## Cl2 Mn1 in C2/m, monoclinic
rVV10 results
volume per atom: 22.7 Å3/atom

## ScIn3O6 in Cm
PBEsol results
volume per atom: 13.1 Å3/atom

## Br1 N1 Na2 in P$\bar{6}$m2, hexagonal
PET-MAD-S 1.6 (machine-learned potential) results
volume per atom: 21.2 Å3/atom

## Ba1 Se1 Te1 in Fmmm, orthorhombic, -1% biaxial strain in the (010) plane
PBEsol results
volume per atom: 33.6 Å3/atom

## La2 O9 V2 in C2/m, monoclinic, at 10 GPa
SevenNet-l3i5 (machine-learned potential) results
volume per atom: 12.6 Å3/atom

## Al1 Ga1 P2 in P3m1, trigonal, at 1 GPa
PBEsol results
volume per atom: 20.0 Å3/atom

## Ge1 O4 Sn1 in I$\bar{4}$m2, tetragonal
r2SCAN results
volume per atom: 12.0 Å3/atom

## Mo2 N3 W1 in Cmc2$_{1}$, orthorhombic, at 10 GPa
r2SCAN results
volume per atom: 9.8 Å3/atom

## Al3 As2 Sb1 in P3m1, trigonal, +0.75% uniaxial strain along [0001]
PET-MAD-S 1.6 (machine-learned potential) results
volume per atom: 25.1 Å3/atom

## wurtzite GaN, +0.75% biaxial strain in the (0001) plane
Tersoff (force field) results
volume per atom: 11.5 Å3/atom
measured: unstrained GaN (P63mc): volume = 11.52 Å³/atom (diffraction)

## Mo1 S8 W3 in Pmm2, orthorhombic, -1.2% biaxial strain in the (010) plane
PBE+D3(BJ) results
volume per atom: 17.0 Å3/atom

## Co1 Hf2 Ru2 Si4 in Imm2, orthorhombic
PBE results
volume per atom: 15.8 Å3/atom